When Nb₄Si₃GeS₄ (I4̄2m) is calculated with rVV10, the ΔH_f is -0.67 eV per atom.

When wurtzite CdSe (P6₃mc) (+1.12% shear strain between [1-100] and [0001]) is calculated with DFT (LDA), the strain energy E_s is 0.120 meV atom⁻¹ and the stress in shear is 0.129 GPa.

When Cu₂Ag (Cmcm) is calculated with DFT-r2SCAN, the ΔH_f is 0.11 eV per atom.

We ran TPSS on Mg₂Ge₃ (Pnnm) and found that its cell volume per atom is 21.1 Å³ per atom.

When stannite Cu₂MnSnS₄ (I4̄2m) (+0.5% biaxial strain in the (110) plane) is calculated with PET-OMat-S (machine-learned potential) (remark: without LO-TO splitting), the highest-frequency Γ mode without LO–TO splitting is 314 1/cm.

When Sc2CS (R3m) (+1% biaxial strain in the (0001) plane) is calculated with DFT-r2SCAN, the out-of-plane strain ε_⊥ for the (0001) orientation is -0.357 %.

We ran PET-OMat-S+D3(BJ) (machine-learned potential) on S (P3₂21) (+3.6% shear strain between [1-100] and [11-20]) (remark: without LO-TO splitting) and found that its highest-frequency Γ mode without LO–TO splitting is 493 1/cm. Measurements on unstrained S (orthorhombic S8, Fddd) find a highest zone-centre phonon of 470 cm⁻¹ (powder, Raman).

We ran DFT-PBEsol on NiIn (P6₃/mmc) and found that its electronic DOS in a window of about ±0.4 eV centered on the Fermi energy is 0.594 states/eV per atom and its highest Γ-point phonon frequency of the simulation cell is 233.7 1/cm.

When L12 TiPd3 (Pm-3m) is calculated with revTPSS, the calculated bandgap energy is 0.00 eV.

We ran HISS+SOC on Ti₆ZnSb₂ (P6̄2m) and found that its calculated bandgap energy is 0.00 eV.

When AgIn₂AsS₂ (I4̄m2) (at 1 GPa) is calculated with DFT-HSE06 (remark: without LO-TO splitting), the highest-frequency Γ mode without LO–TO splitting is 304 1/cm.

We ran LAK on Ba2BiSbO6 (R-3) (remark: doubtful: it includes the strain energy of another functional's geometry) and found that its E_mix (ref. BaBiO₃ and BaSbO₃, both R3̄) is -166.4 meV atom⁻¹.

When SrMg₂InSn (I4mm) (+5.4% shear strain between [110] and [001]) is calculated with HISS+SOC, the calculated bandgap energy is 0.00 eV.

We ran TASK on MgPd5 (Cmmm) and found that its electronic DOS in a window of about ±0.2 eV centered on the Fermi energy is 0.923 states/eV per atom.

When Mg₂CdZnSe₄ (R3m) is calculated with r²SCAN+D3(BJ), the reciprocal of the direction-averaged inverse hole effective mass is 0.601 m0.

We ran DFT-PBEsol on HfTaNbAu (F-43m) and found that its lowest zone-center optical phonon frequency (negative if imaginary) is 121.3 1/cm, its electron-phonon coupling parameter is 0.495 and its electron mean free path at 300 K is 3.525 nm.

When Ti₂HgCl₄ (C2/m) (at 1.5 GPa) is calculated with r²SCAN+D3(BJ), the unit-cell edge length a is 17.26 Å, the length of lattice vector b is 3.183 Å, the c-axis length is 5.773 Å, the ρ is 4.591 g/cc, the mean nearest-neighbour (NN) spacing is 2.547 Å and the minimum first-shell distance around Ti is 2.429 Å.

When ZrPd₂Ga (P6₃/mmc) is calculated with DFT-r2SCAN, the ρ is 9.102 g/cc, the mean nearest-neighbour (NN) spacing is 2.651 Å, the unit-cell edge length a is 4.294 Å, the c-axis length is 8.541 Å and the average nearest-neighbor distance at the 8-coordinate Zr site is 2.853 Å.

When Ag₂NbAsO₆ (P1̄) is calculated with TASK, the calculated bandgap energy is 2.99 eV.

When ZrPdGe (P6₃mc) is calculated with MVS, the electronic DOS in a window of about ±0.2 eV centered on the Fermi energy is 0.271 states/eV per atom.

We ran EAM (force field) on FeAu₇ (Fm3̄m) (remark: not the ground state; without LO-TO splitting) and found that its highest-frequency Γ mode without LO–TO splitting is 175 1/cm.

When Na₂SnTeO₆ (R3) is calculated with r²SCAN+D3(BJ), the electron effective mass m* is 0.42 m0.

We ran r²SCAN+SOC on Mg₂ScSn (P4/mmm) and found that its ΔH_f is -0.41 eV per atom.

We ran DD-RSH-CAM on ordered K₀.₇₅Rb₀.₂₅F (Cmmm) and found that its calculated direct band gap is 12.53 eV.

We ran r²SCAN+D3(BJ)-ATM on Ti₃WZn₂ (P4/mmm) and found that its electronic DOS in a window of about ±0.4 eV centered on the Fermi energy is 0.816 states/eV per atom.

When MgCd2Zn2O5 (Imm2) is calculated with DFT-PBEsol, the electron effective mass m* is 0.12 m0.

When VO (R3̄m) is calculated with TM, the calculated bandgap energy is 0.00 eV.

We ran RPA@r²SCAN on AlB₂P₂Sb (P3m1) and found that its ΔH_f is -0.12 eV per atom.

We ran WC on Ga₄AlP₂N₂Sb (Imm2) and found that its calculated bandgap energy is 0.00 eV.

We ran SOGGA on LaScO₃ (R3c) and found that its calculated direct band gap is 4.170 eV. In experiments on LaScO3 (Pnma), the band gap is 6.0 eV (onset of optical conductivity).

When InBi₂AsTa₄O₁₆ (P1) is calculated with MACE-MPA-0 (machine-learned potential), the ΔH_f is -2.41 eV per atom.

When Ru2Co2Ni (P2/m) (-3% biaxial strain in the (001) plane) is calculated with DFT (LDA), the calculated bandgap energy is 0.00 eV.